Task: estimate the r2SCAN meta-GGA result for ZnScAlTe4 in I-4.
Answer: formation energy -0.76 eV per atom

Q: What does r2SCAN meta-GGA give for tetragonal InZn2Sb2 in No. 139?
A: The lattice constant a is 4.041 Å, the lattice constant c is 15.51 Å, the density is 6.412 g/cm³ and the mean distance to the nearest neighbour is 2.883 Å.

Q: What does r²SCAN+SOC give for monoclinic Pb3Rb2Te5 in No. 12 (remark: doubtful: it includes the strain energy of another functional's geometry)?
A: The formation energy is -0.61 eV per atom.

Q: What does DFT (PBEsol) give for orthorhombic NiFe2B in No. 62 (shear strain of +3% between the [001] and [100] directions)?
A: The calculated band gap is 0.00 eV.

Task: estimate the DFT (PBEsol) result for Hf5Fe4Ga in P4/mmm.
Answer: formation energy -0.37 eV per atom

Q: What does rSCAN give for trigonal AuNi2 in No. 164 (at the lattice parameters of Rh2Au)?
A: The density of states within about 0.2 eV of the Fermi level is 1.174 states/eV per atom, the mean Fermi velocity is 2.887 10⁵ m/s, the spin polarisation near the Fermi level is -75.01 % and the largest spin moment on one atom is 0.829 μB.

Task: estimate the DFT-LDA result for rhombohedral ordered In0.2Ga0.2Al0.6P in No. 160 (+2.4% biaxial strain parallel to (0001)).
Answer: mean electron effective mass 0.14 electron masses

Measurements on unstrained ScAg (Pm-3m) find a volume of 19.86 Å³/atom (diffraction).
Task: estimate the DFT-LDA result for B2 ScAg in No. 221 (+1% biaxial strain parallel to (001)).
Answer: volume 18.7 Å³ per atom